Computed values

B4 MgS
functional: PET-OMAD-S (machine-learned potential)
V/N: 22.5 A^3/atom
observed: MgS (Fm-3m): volume = 17.61 Å³/atom (diffraction)

Ga2LiGe (space group Fm-3m)
functional: PET-MAD-S 1.6 (machine-learned potential)
remark: without LO-TO splitting
highest Γ-point phonon frequency: 246 cm⁻¹

hcp Cd, at a pressure of 2 GPa
functional: LDA
remark: without LO-TO splitting
highest Γ-point phonon frequency: 134 cm⁻¹

Co2LiGe (space group Fm-3m)
functional: PET-OMat-S (machine-learned potential)
E_f: -0.22 eV/atom

CdHgSeTe (space group Pmm2)
functional: GGA-PBEsol
Hill shear modulus: 14.00 GPa
VRH-averaged elastic modulus E: 38.14 GPa
νH: 0.362
vL (polycrystal): 3.075 km s⁻¹
isotropic aggregate VS: 1.429 km s⁻¹
θD from elastic constants: 151.8 K

MgZnO2 (space group P-4m2), +0.8% biaxial strain in the (100) plane
functional: PW91
calculated band gap: 1.91 eV
observed: MgZnO2 (alloy, P63mc): band gap = 4.5 eV (film)

hexagonal Y2O2S (space group P-3m1)
functional: GGA-PBE
calculated band gap: 2.99 eV
observed: band gap = 4.8 eV

GaAgTe2 (space group I-42d)
functional: r²SCAN
calculated band gap: 0.74 eV
observed: band gap = 1.32 eV (chalcopyrite, direct)

zircon-type HfSiO4
functional: LAK
calculated band gap: 6.26 eV
observed: HfSiO4 (amorphous): band gap = 6.0 eV

GaInN2 (space group R3m), uniaxial strain ∥ [0001]: +3%
functional: PBEsol on HSE06 bands+SOC
one-third of the trace of the electron mobility tensor at 300 K: 3015 cm2/V·s
longitudinal electron mobility (parallel to stress, 300 K): 3263 cm2/V·s
electron mobility μe at 300 K averaged over directions normal to the stress axis: 2892 cm2/V·s
300 K hole mobility μp, avg. over crystal directions: 79.70 cm2/V·s
hole mobility along the stress direction at 300 K: 29.75 cm2/V·s
mean hole mobility transverse to the applied stress at 300 K: 104.7 cm2/V·s

YRbS2 (space group R-3m), -3% (0001) biaxial strain
functional: HSE06@PBE
calculated band gap: 3.06 eV
observed: YRbS2 (R-3m): optical gap = 4.04 eV (at room temperature, from photoluminescence excitation spectra, on an Eu-doped single crystal)

rocksalt YSb
functional: GGA-PBEsol
vL (polycrystal): 4.325 km s⁻¹
isotropic aggregate VS: 2.450 km s⁻¹
θD from elastic constants: 265.2 K